DFT results

compound & symmetry & measured & method & remark & result \\
\hline
tvalchrelidzeite (Hg3SbAsS3) & - & - & r2SCAN+rVV10 & - & magnitude of the As quadrupole coupling constant 52.4 MHz; frequency of the uppermost As NQR line 27.1 MHz \\
SrAgBiS3 & P2_1/m, #11 & - & r2SCAN+rVV10 & - & bulk elastic modulus 52 GPa \\
C2H4K2N8O2 & P2_1/c, #14 & - & r2SCAN+rVV10 & - & main component Vzz of the EFG tensor at K -0.88 ×10²¹ V/m²; EFG asymmetry parameter η at the K site 0.45; magnitude of the K quadrupole coupling constant 1.29 MHz; frequency of the uppermost K NQR line 0.665 MHz; main component Vzz of the EFG tensor at C 1.19 ×10²¹ V/m²; EFG asymmetry parameter η at the C site 0.90 \\
HfAl2Ge & I4/mmm, #139 & - & r²SCAN & - & σ_abs/V for a small spherical nanoparticle in water at λ = 400–700 nm 7.8 μm²/μm³; σ_abs/V for a small spherical nanoparticle in water at λ = 700–1350 nm 3.7 μm²/μm³ \\
Ti3Al & I4/mmm, #139 & Ti3Al (P63/mmc): volume 16.72 Å³/atom (300 K, diffraction) & r²SCAN & - & average volume per atom 17 Å3/atom \\
Pd9Pt2Au & P4/mmm, #123 & - & r²SCAN & - & average volume of palladium atoms by Bader partitioning 14.6 Å³; average volume of platinum atoms by Bader partitioning 16.9 Å³; average volume of gold atoms by Bader partitioning 17.1 Å³ \\
Mn2(SO4)3 & P2_1/c, #14 & - & r2SCAN+U & - & saturation magnetisation μ_0M_s 0.45 T \\
PdAuF4 & C2/c, #15 & - & r²SCAN & metallic, and in good metals electrons carry most of the heat & ratio of bulk modulus to shear modulus 2.50; longitudinal elastic wave velocity (vl) 2.86 km/s; transverse sound velocity 1.46 km/s; vm 1.63 km/s; Debye characteristic temperature 193 K; lower limit of lattice thermal conductivity 0.51 W/(m·K) \\
Zn3MnFe8O16 & P-4m2, #115 & - & r2SCAN+U & - & effective mass of holes in the a–b plane 2.0 m_0 \\
LaPd2Ag & R-3m, #166 & - & r²SCAN & - & La-5d N(EF) per eV per La atom 0.72; La-4f N(EF) per eV per La atom 0.045; Pd-4d N(EF) per eV per Pd atom 0.13; Ag-4d N(EF) per eV per Ag atom 0.070 \\
CaScP & I4/mmm, #139 & - & r²SCAN & - & saturation magnetisation μ_0M_s 0.12 T; electron spin polarisation at εF 45 % \\
C13H14FNO7S & P2_1, #4 & - & r2SCAN+rVV10 shifted to the HSE06 gap & - & direct optical absorption onset E_onset at 1 μm⁻¹ 4.43 eV; calculated energy difference ΔE (absorption onset minus band gap) 0.07 eV; direct optical absorption onset E_onset at 10 μm⁻¹ 4.43 eV; coefficient of direct absorption for 589 nm light 0.00 per μm; maximum theoretical PV efficiency for a 0.5-micrometer-thick absorber (direct absorption only) 0.0 % \\
RbSrH2F & P4/mmm, #123 & - & r2SCAN shifted to the HSE06 gap & - & RI (long-wavelength limit) 1.58; electronic contribution to the dielectric constant 2.49; real refractive index (589 nm) 1.61; long-wavelength birefringence 0.015; double refraction for 589 nm light 0.020; Abbe coefficient 23 \\
Ti5Mn4Ru & P4/mmm, #123 & - & r²SCAN & - & lightness (L*) 75; CIE a* 1; b* 0.00; metric chroma C*ab 1 \\
BaIrAgGa2 & P4/mmm, #123 & - & r²SCAN & - & Ga 4s orbital occupancy per atom 1.4; Ga 4s-band center vs. EF (occupied states) -6.55 eV; Ga 4p orbital occupancy per atom 2.3; Ga 4p-band center vs. EF (occupied states) -2.99 eV \\
ScZr2In & I4/mmm & - & r²SCAN & - & Sc-3d N(EF) per eV per Sc atom 0.47; Zr-4d N(EF) per eV per Zr atom 0.92; In-5s N(EF) per eV per In atom 0.020; In-5p N(EF) per eV per In atom 0.35 \\